First-principles data

Formula  Symmetry  Case  lab value  Functional  Result
LaTeBr  Pmmn, No. 59  -  -  r²SCAN+D4  ρ 4.82 g/cm^3; energy relative to the most stable decomposition products 85 meV atom⁻¹
ZrIr  Pm-3m  -  -  r2SCAN meta-GGA  ΔEf -0.84 eV atom⁻¹
solid solution of 47 mol% GaAs in InAs, Be-doped at a level of 10^18.8 cm⁻³, grown under hydrogen (10^−1 bar, 900 °C, anion share 1) and thermally annealed at 400 °C  -  -  -  VASP (PBEsol)  log10 of the free hole concentration p in cm⁻³ 18.81; dopant chemical potential relative to saturation -0.645 eV
Li2BaGeS4  I-42m, No. 121  -  band gap 3.66 eV (powder)  HSE06 hybrid DFT  calculated smallest valence-to-conduction band separation at the same k-point 3.22 eV
ZnSe:Na,Be ([Na] = 10^17.7 cm⁻³, [Be] = 10^16 cm⁻³) grown at 1000 °C with anion share 0.9  -  -  -  HSE (33% exact exchange) with PBEsol spin-orbit shift  acceptor ionization energy 0.0820 eV
Ca5ZnO6  C2/m  -  -  r2SCAN meta-GGA  ΔEf -2.90 eV atom⁻¹
Ba2BiAlO6  Fm-3m, No. 225  -  -  HSE06 hybrid DFT  calculated smallest valence-to-conduction band separation at the same k-point 1.29 eV
BaZn2O3  Cmc2_1, No. 36  -  -  r2SCAN meta-GGA  ρ 5.87 g/cm^3; energy relative to the most stable decomposition products 8 meV atom⁻¹; cohesion energy 4.30 eV atom⁻¹
La2LuScO6  R3, No. 146  -  -  r2SCAN meta-GGA  calculated energy gap 4.76 eV
CaCdSi  P6_3/mmc, No. 194  -  -  GGA-PBEsol  net magnetic moment μ 0.00 μB/atom
Cu6Ga4S9  Cm, No. 8  -  -  DFT-LDA  ρ 4.82 g/cm^3; Fermi-level density of states 0.00 per eV per atom
Si: silicon with 3 B, 1 N and 1 H added, and 3 Si removed, in charge state −2, structure f248b6  -  -  -  r2SCAN meta-GGA  energy referenced to the starting point -0.55 eV
LiInSiO4  Pnma  -  volume 11.02 Å³/atom (293 K, diffraction)  r²SCAN+rVV10  mean atomic volume 10.9 Å³/atom
KNa3O2  Pn-3m, No. 224  -  -  PBEsol, harmonic  lowest zone-centre optic phonon wavenumber calculated with PBEsol (negative when imaginary) 30 cm⁻¹; highest Γ-point phonon frequency without LO-TO splitting (PBEsol) 409 cm⁻¹; lowest cell-doubling zone-boundary phonon frequency from PBEsol (imaginary frequencies given as negative) 27 cm⁻¹; most negative imaginary-mode wavenumber calculated with the PBEsol functional (0 if none) 0 cm⁻¹; ω_max (PBEsol phonons) 425 cm⁻¹; PBEsol mean phonon frequency ⟨ω⟩ 196 cm⁻¹
(Me2N)2GeH2 (T = 100 °C)  -  -  -  B3LYP-D3(BJ)  transition-state energy on oxide -0.05 eV; oxide-surface reaction energy -0.55 eV
PtPb (10-10)  P6_3/mmc, No. 194  -  -  GGA-PBE  vacuum work function 3.98 eV
rhombohedral SrUO4  -  -  -  r²SCAN+rVV10  mean atomic volume 13.6 Å³/atom
Ti4Re2Hg  P4/nmm  -  -  r²SCAN+rVV10  mean atomic volume 16.4 Å³/atom
Ba2CrO5  C2/m, No. 12  -  -  r2SCAN meta-GGA  net magnetic moment μ 0.00 μB/atom
NaBaAl4O6N  P31c, No. 159  -  -  r2SCAN meta-GGA  mean atomic volume 12.4 Å³/atom
L12-ordered CoPt3  -  -  -  r2SCAN meta-GGA  ρ 18.44 g/cm^3; energy relative to the most stable decomposition products -4 meV atom⁻¹; cohesion energy 5.58 eV atom⁻¹; Fermi-level density of states 0.79 per eV per atom
Lu3O3SCl  R-3m, No. 166  gap: HSE06, wavelength: 589, thickness: 500  -  r²SCAN+rVV10 with independent particles and HSE06's gap, at long wavelengths  independent-particle refractive index in the long-wavelength limit 2.09; static birefringence Δn (IPA) 0.014
TiAsS (011)  Immm, No. 71  -  -  GGA-PBE  vacuum work function 4.93 eV
AgAlS2  P3m1  -  AgAlS2 (I-42d): band gap 3.13 eV (single crystal, room-temperature gap)  HSE06 hybrid DFT  calculated energy gap 2.89 eV